Simulation summary

A 2D sheet of TaWTe₄ (both in-plane lattice constants changed by -1%) was studied in PBEsol, where its average nearest-neighbor distance equals 2.733 Å, its vertical height h between the lowest and highest atoms equals 3.858 Å, its minimum first-shell distance around W equals 2.720 Å and its longest W bond length in the first coordination shell equals 2.736 Å.
cubic Hf₂SiN₄ in Fd3̄m, cubic was studied in MACE-MPA-0 (machine-learned potential), where its aggregate compressional wave velocity VP equals 7.108 km/s, its aggregate shear-wave velocity VS equals 4.059 km/s and its θD from the mean sound velocity equals 594.1 K.
rock-salt InN in Fm3̄m, cubic was studied in PBE, where its average volume per atom equals 13.0 Å3/atom. Experimentally, InN (P63mc) has a volume of 15.39 Å³/atom (diffraction).
trigonal Sc₃AlIn₂N₆ in P31m, trigonal was studied in r2SCAN, where its average volume per atom equals 13.9 Å3/atom.
Within PBEsol, LiInO2 in I41/amd (remark: without LO-TO splitting) is found to have a highest Γ-point phonon frequency of 544 cm^-1.
Within PBE, L10 FePt is found to have a lowest Γ-point phonon frequency excluding acoustic modes (imaginary reported as negative) of 161.3 cm^-1.
Pb2MoO5 in C2/m was studied in LDA, where its CBM effective mass equals 1.09 m0.
Within Stillinger-Weber (force field), HgZnS2 in R3m (+1% biaxial strain in the (0001) plane) is found to have a strain energy of 1.883 meV atom⁻¹ and a mean in-plane stress σ∥ (positive = tensile) of 1.312 GPa.